DFT results

Q: What does GGA-PBEsol give for hafnium zirconate (HfZrO₄) [P2₁, monoclinic]?
A: The volume per atom is 11 Å3/atom.

Task: estimate the GGA-PBEsol result for nickel (Ni).
Answer: volume per atom 10 Å3/atom
When it is measured, the volume is 10.94 Å³/atom (diffraction).

Q: What does GFN1-xTB (tight binding) give for Sn₂Si₃ [R-3m, rhombohedral]?
A: The volume per atom is 26 Å3/atom.

Q: What does GGA-PBEsol give for cubic lanthanum aluminium oxide [Pm-3m, cubic] (+3% uniaxial strain along [110])?
A: The volume per atom is 11 Å3/atom.
In experiments on unstrained LaAlO3 (Pm-3m), the volume is 11.11 Å³/atom (diffraction).

Q: What does GGA-PBEsol give for CsCl-type caesium auride [Pm-3m, cubic] (at 4 GPa)?
A: The volume per atom is 31 Å3/atom.
In the lab, CsAu (Pm-3m) at ambient pressure shows a volume of 38.71 Å³/atom (diffraction).

Task: estimate the GGA-PBEsol result for chalcopyrite copper thiogallate.
Answer: volume per atom 19 Å3/atom
Experiment gives it a volume of 18.75 Å³/atom (diffraction).

Q: What does PET-OMat-S (machine-learned potential) give for SiWO₅ [I4mm, tetragonal] (at 20 GPa)?
A: The volume per atom is 13 Å3/atom.

Q: What does PET-OMat-S (machine-learned potential) give for O3-NaRhO₂ (+1.5% biaxial strain in the (0001) plane)?
A: The volume per atom is 11 Å3/atom.
Experimentally, unstrained NaRhO2 (R-3m) has a volume of 10.75 Å³/atom (diffraction).

Task: estimate the PET-OMat-S (machine-learned potential) result for Cd3SSe2 [I4/mmm].
Answer: volume per atom 23 Å3/atom

Task: estimate the SevenNet-l3i5 (machine-learned potential) result for CoZnOTe [R3m] (-0.5% biaxial strain in the (0001) plane).
Answer: volume per atom 16 Å3/atom

Q: What does GGA-PBE give for vanadium(V) sulfide (V₂S₅) [Cmmm, orthorhombic] (started as P2/m)?
A: The volume per atom is 22 Å3/atom.

Q: What does r²SCAN give for Mg6S4SeTe [P3m1]?
A: The volume per atom is 25 Å3/atom.